Simulation summary

r²SCAN run on Al3B4N6As [R3m], Ge substituting for B (site 1 of 4), 25% Ge finished: density of states within about 0.4 eV of the Fermi level = 0.160 states/eV per atom
r²SCAN run on HfAgZn [P4/nmm] finished: formation energy = -0.10 eV per atom
HISS run on Ta2NbIr [P42/mmc] finished: density of states within about 0.4 eV of the Fermi level = 0.362 states/eV per atom
MS0 run on TiVAs [P4/nmm], (100) surface, 8.9 Å film finished: density of states within about 0.2 eV of the Fermi level = 0.635 states/eV per atom
PBEsol run on cuprous chromite (CuCrO2) [Cmcm], cadmium dopant on a copper site, 1 of 8 replaced finished: lattice constant a = 2.948 Å, lattice constant b = 4.897 Å, lattice constant c = 11.74 Å, mean distance from the doped site to its 2 nearest neighbours = 2.120 Å, change in volume per atom = 1.312 %
HSE06 run on MgLa4Zn3 [Pmmm], calcium dopant on a lanthanum site (next to 6 La, 2 Mg and 6 Zn), 1 of 16 replaced finished: substitution energy = 0.25 eV
AM05 run on L12 titanium trialuminide finished: density of states within about 0.4 eV of the Fermi level = 0.572 states/eV per atom
rSCAN run on CdZnO2 [Cm], copper dopant on a cadmium site (site 2 of 2), 25% Cu substitution finished: theoretical gap between filled and empty levels = 0.142 eV
rev-vdW-DF2 run on TiSnTaS6 [Cm] finished: density of states within about 0.2 eV of the Fermi level = 0.298 states/eV per atom
TM run on nickel germanate (Ni2GeO4) [Fd-3m] finished: largest spin moment on one atom = 1.623 μB [expt.: ordered moment = 2.2 μB (cubic, for Ni, 4.2 K)]
SCAN run on rock salt titanium nitride [Fm-3m] finished: density of states within about 0.4 eV of the Fermi level = 0.404 states/eV per atom
GW (G0W0@HSE06) run on chalcopyrite zinc silicon arsenide finished: theoretical band gap = 1.85 eV [expt.: band gap = 1.7 eV]
GLLB-SC run on molybdenum ditelluride (MoTe2) [P-6m2], atomically thin sheet, 2-layer finished: mean electron effective mass = 0.57 electron masses
HSE06 run on copper indium sulfide (CuInS2) [Pnma] finished: formation energy = -0.55 eV per atom [expt.: CuInS2 (I-42d): formation enthalpy = -221.7 kJ/mol]
HSE06+D3 run on In4Se3S [Pm], sheet, 2 layers (remark: doubtful) finished: ionization potential = 6.17 eV
PBEsol run on (101)-oriented Ti4NbGe3 surface [I4/mcm], film thickness 9.0 Å finished: work function = 3.87 eV